Calculated properties

Q: What does PET-OMat-S (machine-learned potential) give for SrFeNO2 (space group P4/mmm, no. 123) (remark: without LO-TO splitting)?
A: The maximum zone-center phonon frequency (no LO-TO splitting) is 523 cm-1.

Q: What does EAM (force field) give for Cu3Co5 (space group Pmm2, no. 25)?
A: The V/N is 11.4 Å³/atom.

Task: estimate the MACE-MPA-0 (machine-learned potential) result for Ta4GaTe4Se4 (space group F-43m, no. 216).
Answer: V/N 25.8 Å³/atom
When it is measured, the volume is 24.51 Å³/atom (295 K, diffraction).

Task: estimate the r2SCAN meta-GGA result for Au2CuSn3 (space group P63/mcm, no. 193).
Answer: density of states within about 0.4 eV of the Fermi energy 0.335 states/eV per atom

Task: estimate the LAK result for a sheet of MoSe2 (+2% biaxial strain in its plane).
Answer: energy relative to the unstrained structure 10.37 meV atom⁻¹ and avg. in-plane σ_2D (tension > 0) 2.558 N/m

Q: What does GLLB-SC give for SnBi4Te7 (space group P-3m1) (+2.4% biaxial strain in the (0001) plane)?
A: The calculated E_g is 0.55 eV.

Task: estimate the PET-OMat-S (machine-learned potential) result for Ti2CdP2 (space group P4mm, no. 99) (under 10 GPa pressure).
Answer: V/N 19.0 Å³/atom

Q: What does r2SCAN meta-GGA give for magnesium (space group I4/mmm, no. 139)?
A: The density of states within about 0.2 eV of the Fermi energy is 0.389 states/eV per atom, the second-order elastic constant C11 is 34.38 GPa, the second-order elastic constant C12 is 42.71 GPa, the second-order elastic constant C13 is 36.46 GPa, the second-order elastic constant C33 is 52.64 GPa and the second-order elastic constant C44 is 35.07 GPa.

Q: What does LAK give for Cs2IBr (space group Fm-3m, no. 225) (+1.6% (001) biaxial strain)?
A: The calculated E_g^dir is 4.666 eV.

Q: What does MACE-MPA-0 (machine-learned potential) give for SnSrTi2O6 (space group Fm-3m, no. 225)?
A: The polycrystalline P-wave velocity is 7.613 km/s, the polycrystalline shear wave velocity is 4.237 km/s and the θ_D from elastic constants is 608.9 K.

Task: estimate the DFT (PBEsol) result for trigonal K3NaSe2O8 (-1.5% axial strain in the [1-100] direction).
Answer: average electron effective mass 0.55 m_e

Task: estimate the PET-MAD-S 1.6 (machine-learned potential) result for TaCoAl10 (space group R-3, no. 148) (-0.8% (0001) biaxial strain).
Answer: V/N 14.8 Å³/atom

Task: estimate the HSE06@PBE result for BaAlBO3F2 (space group P-62c) (-0.75% uniaxial strain along [0001]).
Answer: calculated E_g^dir 8.415 eV
Measurements on unstrained BaAlBO3F2 (P-62c) find an optical gap of 7.52 eV (UV absorption edge).

Q: What does DFT (PBEsol) give for MnMoCN (space group P-6m2, no. 187) (+1.12% [0001]/[1-100] shear strain)?
A: The total magnetic moment per atom is 0.42 μ_B/atom.

Task: estimate the DFT-LDA result for AlNbC2 (space group P63mc) (on the lattice of AlVC2).
Answer: calculated E_g 0.16 eV

Task: estimate the HSE06@PBE result for GaAlN2 (space group Pmc21).
Answer: calculated E_g 4.13 eV